Simulation summary

MoW₂S₆, neutral S-site vacancy (VS) (next to 2 Mo and 1 W) in a sheet, 27-atom cell by GFN1-xTB (tight binding) -> calculated widest gap near the Fermi level 1.116 eV, calculated gap between filled and empty levels 1.116 eV
ordered In₀.₅Al₀.₅P (Cm, monoclinic), Zn atom occupying an In lattice site (ZnIn) (site 3 of 3), 16.7% Zn by r2SCAN -> calculated widest gap near the Fermi level 1.800 eV, calculated gap between filled and empty levels 0.000 eV [expt.: In0.5Al0.5P (alloy, F-43m): smallest direct gap = 2.61 eV (film, 6e+17 carriers per cm³, p-type cladding layer in laser structure, photoreflectance)]
ordered AlP₀.₂₅As₀.₇₅ (Pmm2, orthorhombic), Pb atom occupying an Al lattice site (PbAl) (next to 4 As), 6.25% Pb by LDA -> calculated widest gap near the Fermi level 0.872 eV, calculated gap between filled and empty levels 0.000 eV
ordered Sn₀.₂Si₀.₈C (Cm, monoclinic) by HSE06+D3(BJ) -> calculated widest gap near the Fermi level 1.850 eV, calculated gap between filled and empty levels 1.850 eV
Ga4Al2P5As (Pmm2) by PBE0 -> calculated widest gap near the Fermi level 2.761 eV, calculated gap between filled and empty levels 2.761 eV
ordered Ge₁.₅Si₁.₅N₄ (C2, monoclinic) by HSE06+D3(BJ) -> calculated widest gap near the Fermi level 4.588 eV, calculated gap between filled and empty levels 4.588 eV
TiRb₄Se₄ (P4̄3m, cubic), neutral Ti-site vacancy (VTi), 36-atom cell by PBEsol -> calculated widest gap near the Fermi level 2.159 eV, calculated gap between filled and empty levels 0.000 eV
WMoSe4 (P-6m2), Cl substituting for Se (next to 3 Mo), 1 in 16 by r2SCAN+rVV10 -> calculated widest gap near the Fermi level 0.682 eV, calculated gap between filled and empty levels 0.000 eV [expt.: Mo0.5W0.5Se2 (monolayer, P63/mmc): optical gap = 1.65 eV (monolayer, 12 K, photoluminescence)]
Y₃C₂I (P3̄m1, trigonal), N atom occupying a C lattice site (NC), 1 in 8 by r2SCAN -> calculated widest gap near the Fermi level 0.615 eV, calculated gap between filled and empty levels 0.000 eV
PdSeS (Pca2₁, orthorhombic), neutral S-site vacancy (VS), 24-atom cell by HSE06 -> calculated widest gap near the Fermi level 0.441 eV, calculated gap between filled and empty levels 0.441 eV [expt.: undoped PdSeS (alloy, Pbca): band gap = 0.65 eV]
Ge₂Si (P3m1, trigonal), neutral antisite Si on the Ge sublattice (SiGe) (site 3 of 8), 36-atom cell by r2SCAN -> calculated widest gap near the Fermi level 0.742 eV, calculated gap between filled and empty levels 0.742 eV
ordered Ga₀.₅Al₀.₅As (Cm, monoclinic), neutral H in an interstitial position (Hᵢ), 32-atom cell by r2SCAN -> calculated widest gap near the Fermi level 1.234 eV, calculated gap between filled and empty levels 0.000 eV
AgAl5S8 (F-43m), neutral S vacancy (next to 4 Al), 28-atom cell by HSE06@PBE -> calculated widest gap near the Fermi level 1.805 eV, calculated gap between filled and empty levels 1.805 eV
TaK₃O₈ (I4̄2m, tetragonal), Sr atom occupying a K lattice site (SrK) (4-fold site), 1 in 6 by r2SCAN -> calculated widest gap near the Fermi level 2.049 eV, calculated gap between filled and empty levels 0.000 eV
AlGaInAs₃ (Cm, monoclinic), Pb atom occupying a Ga lattice site (PbGa) (site 2 of 2), 1 in 6 by revPBE+D3(BJ) -> calculated widest gap near the Fermi level 0.307 eV, calculated gap between filled and empty levels 0.000 eV
ordered Ge₀.₃₇₅Si₀.₆₂₅ (Pm, monoclinic) by SCAN -> calculated widest gap near the Fermi level 0.771 eV, calculated gap between filled and empty levels 0.771 eV
MgGaInO₄ (R3m, rhombohedral), Pb atom occupying an In lattice site (PbIn), 1 in 4 by PBEsol -> calculated widest gap near the Fermi level 1.137 eV, calculated gap between filled and empty levels 0.000 eV
Mg5ZnO6 (C2/m) by rSCAN -> calculated widest gap near the Fermi level 4.518 eV, calculated gap between filled and empty levels 4.518 eV
α-GaF₃ by HSE06@PBE -> calculated widest gap near the Fermi level 7.006 eV, calculated gap between filled and empty levels 7.006 eV [expt.: band gap = 9.8 eV]
HfSSe (Cm, monoclinic) by PBE+D3(BJ) -> calculated widest gap near the Fermi level 0.548 eV, calculated gap between filled and empty levels 0.548 eV
GeSiO4 (P-421m), Al substituting for Si, 1 in 4 by mBJ -> calculated widest gap near the Fermi level 4.242 eV, calculated gap between filled and empty levels 0.000 eV
Al₂S₃ (Cc, monoclinic) by r2SCAN -> calculated widest gap near the Fermi level 3.485 eV, calculated gap between filled and empty levels 3.485 eV [expt.: Al2S3 (wurtzite): band gap = 4.1 eV (298 K)]
Li₆O₂ClBr (P4/mmm, tetragonal), neutral O-site vacancy (VO), 30-atom cell by HSEsol -> calculated widest gap near the Fermi level 3.462 eV, calculated gap between filled and empty levels 2.215 eV
MgNa₆O₄ (P6₃mc, hexagonal), Cl atom occupying an O lattice site (ClO) (6-fold site), 1 in 16 by HSE06 -> calculated widest gap near the Fermi level 2.796 eV, calculated gap between filled and empty levels 0.000 eV